Simulation summary

Crystal, Symmetry, System, Theory, Result, experimental value
As₂₆Ga₂₇Sb, "F-43m, no. 216", -, r²SCAN, magnetic moment 0.00 μB per atom, -
Au2HfAl, Fm-3m, -, r2SCAN+rVV10, volume per atom 17.6 Å³ per atom, -
intermetallic Zr₂Ir₂Zn, "Immm, no. 71", -, r²SCAN, volume per atom 17.9 Å³ per atom, -
intermetallic LiSc₂Ru, "Fm-3m, no. 225", -, r²SCAN, magnetic moment 0.00 μB per atom, -
AlB2-type B₂Hf(0001) surface, -, -, r2SCAN+rVV10, surface energy γ 4.45 J m-2, -
magnesium zinc oxide Mg₂₆ZnO₂₇, "Fm-3m, no. 225", (100)-oriented surface, r²SCAN, ionisation energy 5.30 eV, -
strontium cobalt germanide SrCo₂Ge₂, "I4/mmm, no. 139", -, r2SCAN+rVV10, volume per atom 17.6 Å³ per atom, -
LiRhIn2, Fm-3m, (331) surface, r2SCAN+rVV10, surface energy γ 1.19 J m-2, -
cubic AsGa, -, -, r²SCAN, volume per atom 22.7 Å³ per atom, volume = 22.59 Å³/atom (diffraction)
BrS₁₅Zn₁₆(110) surface, "I-43m, no. 217", differently terminated, r²SCAN, surface energy γ 0.52 J m-2, -
GaGeHSr, "P3m1, no. 156", -, r2SCAN+rVV10, calculated bandgap energy 0.80 eV, -
intermetallic Sc₂Au(013) surface, "Pnma, no. 62", -, r²SCAN, surface energy γ 1.55 J m-2, -
B2 AuSc, -, -, r²SCAN, shear modulus μ 42 GPa; elastic modulus 112 GPa, -
La2SbTe, P4/mmm, (110) surface, r2SCAN+rVV10, work function Φ 3.05 eV, -
Zn16AsS15, I-43m, "(110) surface, another cut", r²SCAN, surface energy γ 0.54 J m-2, -
LiSc2Re, Fm-3m, -, r²SCAN, volume per atom 17.7 Å³ per atom, -
ClS₁₅Zn₁₆(110) surface, "I-43m, no. 217", differently terminated, r²SCAN, surface energy γ 0.52 J m-2, -
BiSi₃₁, "I-43m, no. 217", -, HSE, heat of formation 0.06 eV per atom, -
intermetallic Cu₂₆Au, "Fm-3m, no. 225", -, r²SCAN, heat of formation 0.00 eV per atom, -
sodium lutetium copper sulfide Na₇Lu₈CuS₁₆, "Cm, no. 8", -, HSE, volume per atom 21.8 Å³ per atom, -
intermetallic Au₂ZrAl, "Fm-3m, no. 225", -, r2SCAN+rVV10, D_calc 11.90 g/cm^3; energy relative to competing phases 41 meV/atom; E_coh 4.91 eV per atom; electronic DOS g(EF) 0.29 per eV per atom, -
intermetallic ScAu₄(301) surface, "I4/m, no. 87", -, r²SCAN, work function Φ 4.29 eV, -
SbSeY₂, "P4/mmm, no. 123", -, r2SCAN+rVV10, D_calc 5.88 g/cm^3; energy relative to competing phases 15 meV/atom; E_coh 5.27 eV per atom; electronic DOS g(EF) 0.34 per eV per atom, -
yttrium gallium iodide YGaI, "P-3m1, no. 164", -, r2SCAN+rVV10, heat of formation -1.23 eV per atom, -